[vdW-DF2] Ta₃S₂ in I4/mmm: lowest optical phonon at the zone centre (negative if imaginary) = 54.79 cm⁻¹
[GGA-PBEsol] PdPt₂As₂ in R3̄m, in the unit cell of PdPt₂Sb₂ (remark: without LO-TO splitting): highest zone-center phonon frequency = 186 cm⁻¹
[r²SCAN] InSbO₃ in Pna2₁: mean electronic relative permittivity = 4.008, long-wavelength refractive index (mean over directions) = 2.002
[r²SCAN] Na2PbI4 in Cmmm, +1.2% biaxial strain in the (001) plane: calculated smallest direct gap = 3.461 eV
[PBEsol+U] ordered CuSn₀.₅Si₀.₅O₃ in Pmm2, sheared by +2.25% between the [100] and [010] axes (remark: not the ground state; doubtful: it relaxed to a cell whose proportions differ from the given one's by over 8%): net magnetic moment = 0.20 μB per atom
[HSE] Sr₂N₂H in C2/c: calculated band gap = 0.00 eV
[r2SCAN+D3(BJ)] Sc₂CF₂ in R3̄m (remark: without LO-TO splitting): highest zone-center phonon frequency = 686 cm⁻¹
[WC] Rh3NiAl4 in P4/mmm: density of states within about 0.2 eV of the Fermi level = 0.404 states/eV per atom
[HSE] Cs₂PdH₃Cl in Amm2: formation energy = -0.71 eV per atom
[r²SCAN] LiHg2TlSe2O2 in C2: density of states within about 0.2 eV of the Fermi level = 0.065 states/eV per atom
[GGA-PBEsol] Rb₂AuCuTe₂ in C2/m: hole mass (harmonic mean over directions) = 0.325 m_e, shear modulus (Hill average) = 4.12 GPa, Young's modulus (Hill average) = 11.23 GPa, Poisson's ratio (Hill average) = 0.362, longitudinal speed of sound in a polycrystal = 1.948 km/s
[MS-B86bl] Ta₃Pd in Cmmm: density of states within about 0.2 eV of the Fermi level = 0.943 states/eV per atom, mean Fermi velocity = 4.197 10⁵ m/s
[LAK] ZrIr₂Ga in P4/mmm (remark: doubtful): mean Fermi velocity = 6.217 10⁵ m/s
[DFT-LDA] Bi₂Sn₃Sb₆ in R3m (remark: doubtful: it includes the strain energy of another functional's geometry): formation energy = 0.01 eV per atom
[r2SCAN+SOC] ScIn₃ in I4/mmm: volume = 22.9 Å³ per atom [expt.: ScIn3 (Pm-3m): volume = 22.18 Å³/atom (diffraction)]
[SCAN0] Ba2ScBiO6 in R-3 (remark: doubtful): volume = 14.4 Å³ per atom
[GW (G0W0@r2SCAN)] Na₂AlH₅ in P4/mmm: calculated band gap = 4.55 eV
[DFT-LDA] GaB₃As₃Sb in Cm: density of states within about 0.2 eV of the Fermi level = 0.104 states/eV per atom
[HSEsol] AuScTe₂ in I4̄2d: calculated band gap = 1.70 eV
[r2SCAN+SOC] CrSn₂ in I4/mmm: density of states within about 0.2 eV of the Fermi level = 0.199 states/eV per atom
[GGA-PBEsol] InAl₆N₇ in R3m (remark: without LO-TO splitting): highest zone-center phonon frequency = 857 cm⁻¹
[RS-DDH] Sr₂GeS₄ in P2₁/m: calculated band gap = 3.97 eV
[r²SCAN] MgAl₂Se₃S in Cm: mean distance from Se to its 3 nearest neighbours = 2.459 Å, mean distance from S to its 3 nearest neighbours = 2.341 Å
[rVV10] Sn3Zn3Te5Se in Cm: formation energy = -0.28 eV per atom
[GGA-PBEsol] HfTaZn2 in P4/mmm: resistivity times mean free path, ρλ (mean over directions) = 10.47 10⁻¹⁶ Ω m², resistivity times mean free path, ρλ (in the basal plane) = 8.257 10⁻¹⁶ Ω m², resistivity times mean free path, ρλ (along c) = 22.64 10⁻¹⁶ Ω m², Poisson's ratio (Hill average) = 0.309, longitudinal speed of sound in a polycrystal = 4.280 km/s, transverse speed of sound in a polycrystal = 2.251 km/s
[r²SCAN] TaW₅ in Cmmm, 1.5 GPa: lattice constant a = 4.496 Å, lattice constant b = 9.557 Å, lattice constant c = 4.497 Å, density = 18.91 g/cm³, mean distance to the nearest neighbour = 2.744 Å, shortest distance from W to its first shell of neighbours = 2.733 Å
[HSE] MgRhZn in Amm2 (remark: without LO-TO splitting): highest zone-center phonon frequency = 329 cm⁻¹
[GGA-PBEsol] BaScGaTe₄ in P4̄2m: elastic Debye temperature = 139.0 K
[PET-OMat-S (machine-learned potential)] MgCdAs4 in F222, 1 + 1 superlattice: shear modulus (Hill average) = 14.90 GPa, Young's modulus (Hill average) = 38.90 GPa, highest zone-centre vibration of the computed cell = 246.7 cm⁻¹, Poisson's ratio (Hill average) = 0.305, longitudinal speed of sound in a polycrystal = 3.367 km/s, transverse speed of sound in a polycrystal = 1.782 km/s
[GW (G0W0@PBEsol)] CaMgTl2BrCl5 in P1 (remark: doubtful: the cells may differ in a second way, such as a distortion that only some of them made, so their differences needn't come from the stated change): calculated band gap = 5.39 eV
[PET-OMat-S (machine-learned potential)] ScLaInSn in F4̄3m: volume = 27.1 Å³ per atom
[r²SCAN] NiPtAl₂ in P4/mmm, +1.6% axial strain in the [001] direction: volume = 13.2 Å³ per atom